At the PET-OMat-S (machine-learned potential) level, GaInScN₃ [C2/c] shows a shear modulus (Hill average) of 103.6 GPa, a Young's modulus (Hill average) of 259.5 GPa, a highest zone-centre vibration of the computed cell of 604.8 cm⁻¹ and an energy relative to the Imm2 order of 0.786 meV/atom.

According to PET-OMat-S (machine-learned potential), rock-salt ScP [Fm-3m] has a shear modulus (Hill average) of 59.36 GPa, a Young's modulus (Hill average) of 146.3 GPa, an elastic constant C11 of 207.3 GPa, an elastic constant C12 of 33.14 GPa and an elastic constant C44 of 45.73 GPa.

At the PBE+D3 level, wurtzite beryllium selenide (remark: doubtful) shows a shear modulus (Hill average) of 51.29 GPa, a Young's modulus (Hill average) of 136.4 GPa, an elastic constant C11 of 203.9 GPa, an elastic constant C12 of 103.5 GPa, an elastic constant C13 of 83.94 GPa and an elastic constant C33 of 248.6 GPa.

At the GFN1-xTB (tight binding) level, CuAgBr₂ [R-3m] shows a shear modulus (Hill average) of 14.15 GPa, a Young's modulus (Hill average) of 39.43 GPa, an elastic constant C11 of 78.20 GPa, an elastic constant C12 of 48.00 GPa and an elastic constant C13 of 56.00 GPa.

According to SevenNet-0 (machine-learned potential), rock-salt lead(II) telluride has a shear modulus (Hill average) of 21.40 GPa, a Young's modulus (Hill average) of 53.96 GPa, an elastic constant C11 of 97.86 GPa, an elastic constant C12 of 7.41 GPa, an elastic constant C44 of 12.29 GPa and a Poisson's ratio (Hill average) of 0.261. Measurements on it find a shear modulus of 23.1 GPa, a Young's modulus of 56.9 GPa, a C11 of 107.95 GPa (altaite, 298 K), a C12 of 7.7 GPa (altaite, 298 K), a C44 of 14.89 GPa (10 K, measured by Houston et al.) and a Poisson's ratio of 0.28 (300 K, from measured sound speeds, ultrasonic pulse-echo).

At the EAM (force field) level, Ni₄PdCo₂ [R-3m] shows a shear modulus (Hill average) of 68.46 GPa, a Young's modulus (Hill average) of 181.6 GPa, an elastic constant C11 of 285.2 GPa, an elastic constant C12 of 126.7 GPa, an elastic constant C13 of 108.0 GPa and an elastic constant C33 of 311.4 GPa.

According to DFT (PBEsol), Al2NP [R3m] has a shear modulus (Hill average) of 45.26 GPa, a Young's modulus (Hill average) of 119.6 GPa, an elastic constant C11 of 164.1 GPa, an elastic constant C12 of 71.84 GPa, an elastic constant C13 of 73.58 GPa and an elastic constant C33 of 253.4 GPa.

According to PBE+D4, 2H-carborundum [P6₃mc] has a shear modulus (Hill average) of 194.6 GPa, a Young's modulus (Hill average) of 451.0 GPa, an energy relative to the R-3m structure of -352.7 meV/atom, a Poisson's ratio (Hill average) of 0.159 and a Vickers hardness (empirical estimate) of 29.39 GPa. Experimentally, SiC (hexagonal (α), P63mc) has a shear modulus of 168.3 GPa (293 K). Experimentally, SiC (hexagonal, P63mc) has a Young's modulus of 448 GPa. Experimentally, SiC (phase not stated) has a Poisson's ratio of 0.17 (ceramic grade SiC-1) and a Knoop hardness of 2500 kgf/mm² (CVD).

At the MACE-MPA-0+D3(BJ) (machine-learned potential) level, GaAlN₂ [P3m1] shows a shear modulus (Hill average) of 106.8 GPa, a Young's modulus (Hill average) of 267.1 GPa, an elastic constant C11 of 335.8 GPa, an elastic constant C12 of 125.1 GPa, an elastic constant C13 of 78.49 GPa and an elastic constant C33 of 370.9 GPa.

At the r2SCAN+rVV10 level, cubic indium(III) nitride shows a shear modulus (Hill average) of 53.17 GPa, a Young's modulus (Hill average) of 141.8 GPa, an elastic constant C11 of 178.9 GPa, an elastic constant C12 of 124.1 GPa, an elastic constant C44 of 82.68 GPa and a Poisson's ratio (Hill average) of 0.334.

At the PET-MAD-S 1.6 (machine-learned potential) level, YNbCu2Si4 [P4mm] shows a shear modulus (Hill average) of 78.46 GPa, a Young's modulus (Hill average) of 192.9 GPa, an elastic constant C11 of 196.0 GPa, an elastic constant C12 of 83.30 GPa, an elastic constant C13 of 81.99 GPa and an elastic constant C33 of 183.9 GPa.

According to DFT (r2SCAN), inverse perovskite PbBa₃O [Pm-3m] has a shear modulus (Hill average) of 27.13 GPa, a Young's modulus (Hill average) of 66.07 GPa, an elastic constant C11 of 72.32 GPa, an elastic constant C12 of 22.35 GPa, an elastic constant C44 of 28.66 GPa and a Poisson's ratio (Hill average) of 0.218.

At the GFN1-xTB (tight binding) level, SiGe [Imm2] shows a shear modulus (Hill average) of 29.17 GPa, a Young's modulus (Hill average) of 77.04 GPa, a Poisson's ratio (Hill average) of 0.320, a Vickers hardness (empirical estimate) of 4.405 GPa, a longitudinal speed of sound in a polycrystal of 5.662 km/s and a transverse speed of sound in a polycrystal of 2.911 km/s.

At the MACE-MPA-0 (machine-learned potential) level, Bi2FeAlO6 [C2/m] shows a shear modulus (Hill average) of 68.91 GPa and a Young's modulus (Hill average) of 171.0 GPa.

At the SevenNet-l3i5 (machine-learned potential) level, CaSb2TiS6 [R3] shows a shear modulus (Hill average) of 10.96 GPa, a Young's modulus (Hill average) of 28.97 GPa, an elastic constant C11 of 46.92 GPa, an elastic constant C12 of 27.55 GPa, an elastic constant C13 of 16.58 GPa and an elastic constant C33 of 34.74 GPa.

At the PET-OMat-S+D3(BJ) (machine-learned potential) level, GaScCl6 [R3] shows a shear modulus (Hill average) of 8.74 GPa, a Young's modulus (Hill average) of 22.39 GPa, an elastic constant C11 of 46.81 GPa, an elastic constant C12 of 18.80 GPa, an elastic constant C13 of 4.07 GPa and an elastic constant C33 of 22.05 GPa.